Calculated properties

Task: estimate the PET-OMAD-S (machine-learned potential) result for RbOH (P2_1/m) (+0.75% biaxial strain in the (010) plane).
Answer: V/N 16.7 A^3/atom

Task: estimate the BLYP result for a 2D sheet of SnS (+1.5% biaxial strain in its plane).
Answer: electron affinity (EA) 2.80 eV

Q: What does PBE+U give for Na2CrP2O8 (Pba2)?
A: The heat of formation is -2.45 eV per atom.

Q: What does PBE0 give for inverse Heusler Mn2CoAl (F-43m) (remark: doubtful: the step to a band edge, which was taken from another method's bands, may not hold here)?
A: The calculated bandgap is 0.59 eV.

Q: What does RPBE give for Cu2ScAlO4 (P-3m1)?
A: The electron effective mass is 0.57 m_e.

Q: What does r2SCAN meta-GGA give for AlPO4 (I-4)?
A: The directionally averaged hole effective mass (harmonic mean) is 4.385 m_e.

Q: What does r2SCAN meta-GGA give for ordered WS1.5Te0.5 (P-6m2) (P3m1 order with 15% unlike pairs) (remark: doubtful: it includes the strain energy of another functional's geometry)?
A: The heat of formation is -0.62 eV per atom.

Q: What does PET-OMat-S (machine-learned potential) give for L12 NiPt3 (remark: not the ground state)?
A: The incompressibility is 224 GPa.

Q: What does HSE06@PBE give for ordered In0.25Ga0.25Al0.5N (P-42m)?
A: The calculated bandgap is 3.26 eV.

Task: estimate the WC result for Pb2SbNbO6 (P4/mmm).
Answer: N(E) within ~0.2 eV of E_F 0.214 states/eV per atom

Q: What does MACE-MPA-0+D3(BJ) (machine-learned potential) give for InLuO3 (R32) (remark: without LO-TO splitting)?
A: The maximum zone-center phonon frequency (no LO-TO splitting) is 592 1/cm.

Task: estimate the GLLB-SC result for ZnAl2ZrN4 (Pm) (at 3 GPa).
Answer: electron effective mass 0.37 m_e

In the lab, CoP3 (Im-3) shows a volume of 14.33 Å³/atom (diffraction).
Q: What does SevenNet-0 (machine-learned potential) give for CoP3 skutterudite?
A: The V/N is 14.4 A^3/atom.

Q: What does DFT (PBE) give for PtPdGe2 (P2_1)?
A: The V/N is 16.7 A^3/atom.

In the lab, HfO2 (monoclinic, P21/c) shows a smallest direct gap of 5.61 eV (powder, 300 K, diffuse reflectance).
Q: What does DFT (PBE) give for ferroelectric orthorhombic HfO2?
A: The calculated smallest direct gap is 4.757 eV.

Q: What does DFT (PBE) give for MgLa2O4 (I4/mmm) (+1.6% uniaxial strain along [110])?
A: The electron effective mass is 0.58 m_e.

Q: What does DFT (PBE) give for wurtzite CuH (+2% biaxial strain in the (10-10) plane) (remark: without LO-TO splitting)?
A: The maximum zone-center phonon frequency (no LO-TO splitting) is 1140 1/cm.

Task: estimate the PBE+D3(BJ) result for HfPtSe4 (P2/m) (+1% biaxial strain in the (100) plane).
Answer: E(ε) − E(0) 1.563 meV/atom and mean biaxial stress (tension positive) 1.141 GPa

When Cr2F5 (C2/c) is measured, the ordered moment is 3.59 μB (for Cr, the larger of two sites', assigned to Cr²⁺, at 2 K, by neutron diffraction, on a powder).
Q: What does DFT (PBE) give for Cr2F5 (C2/c) (-2.25% uniaxial strain along [010], other dimensions held)?
A: The largest local magnetic moment (spin contribution) is 3.609 μB, the E(ε) − E(0) is 3.598 meV/atom and the tension-positive uniaxial stress is -3.044 GPa.

Measurements on NbIr (P4/mmm) find a density of 15.2 g/cm³ (L1_0) and a = 2.848, c = 3.859 Å (diffraction).
Q: What does DFT (PBE) give for CuAu-type NbIr?
A: The mass density is 14.81 g/cm^3, the mean nearest-neighbor separation is 2.809 Å, the lattice parameter a is 2.867 Å, the unit-cell edge length c is 3.889 Å and the ⟨d_NN⟩ (Ir site, 14-fold coordination) is 2.980 Å.

Q: What does PET-OMAD-S (machine-learned potential) give for GaBSb2 (P-4m2)?
A: The min. optical phonon freq. at Γ (imag. as negative) is 80.01 1/cm.

Measurements on unstrained GaN (zincblende, F-43m) find a density of 6.095 g/cm³.
Task: estimate the DFT (PBEsol) result for cubic GaN (-1.2% biaxial strain in the (001) plane).
Answer: mass density 6.188 g/cm^3, mean nearest-neighbor separation 1.940 Å, minimum first-shell distance around Ga 1.940 Å, longest Ga bond length in the first coordination shell 1.940 Å and strain perpendicular to the (001) plane 1.278 %

Experimentally, WMoS2Se2 (alloy, P63/mmc) has an optical gap of 1.74 eV (nanostructure, UV-Vis absorbance).
Task: estimate the SCAN result for WMoS2Se2 (P3m1).
Answer: calculated smallest direct gap 0.666 eV

Q: What does PBE+U give for weberite Na2CoGaF7?
A: The largest local magnetic moment (spin contribution) is 2.800 μB.